Formula; Symmetry; Case; Method; Remark; Result; lab value
Sc3 Zr1; P-6m2; -; r2SCAN meta-GGA; -; "average DOS within approximately ±0.2 eV of the Fermi level 1.829 states/eV per atom; mean Fermi velocity ⟨v_F⟩ 2.035 10⁵ m/s; direction-averaged Drude plasma frequency 3.383 eV; free-carrier plasma energy in the ab plane 2.994 eV; free-carrier plasma energy in the c direction 4.051 eV; direction-averaged ρλ 10.21 10⁻¹⁶ Ω m²"; -
MgCu2SnS4; P-42m; -; DFT (PBEsol); -; average volume per atom 20.2 Å3/atom; -
C3 Cd2 N6 Zn1; C2/m; +2% biaxial strain in the (010) plane; DFT (PBEsol); -; "strain-induced change in total energy 6.539 meV atom⁻¹; mean in-plane stress σ_∥ (positive = tensile) 4.272 GPa"; -
B1 In1 P1 Sb1; R3m; -; vdW-DF3-opt1; -; theoretical band gap 0.45 eV; -
Au1 Si1 Sr1; P63/mmc; -; PET-OMat-S (machine-learned potential); without LO-TO splitting; highest Γ-point phonon frequency 280 cm^-1; -
SrV2O6 (strontium metavanadate); C2/m; at 4 GPa; PET-MAD-S 1.6 (machine-learned potential); -; average volume per atom 12.4 Å3/atom; SrV2O6 (Pnma) at ambient pressure: volume = 12.49 Å³/atom (diffraction)
Ga1 O1 Sc3; Pm-3m; -; r2SCAN meta-GGA; -; average volume per atom 16.3 Å3/atom; -
Br1 Cs2 I1 O8; I-4m2; -; HSE06 hybrid DFT; -; "calculated density 3.727 g/cm3; average nearest-neighbor distance ⟨d_NN⟩ 1.939 Å; lattice parameter a 5.992 Å; lattice parameter c 14.91 Å; average distance from Br to its 4 nearest neighbors 1.610 Å; average distance from I to its 4 nearest neighbors 1.763 Å"; -
CaNiZnAl2; I4mm; -; DFT (PBEsol); without LO-TO splitting; highest Γ-point phonon frequency 324 cm^-1; -
CaIn4BiSb; Cm; -; PET-MAD-S 1.6 (machine-learned potential); doubtful: it relaxed to a cell whose proportions differ from the given one's by over 8%; "aggregate shear-wave velocity V_S 1.264 km/s; Debye temperature from elastic constants 139.0 K"; -
Fe1 Ge1 Os1 Rh1; F-43m; -; r2SCAN meta-GGA; -; E_f -0.14 eV per atom; -
Hg4MgS5; R-3m; -; MACE-MPA-0 (machine-learned potential); -; E_f -0.23 eV per atom; -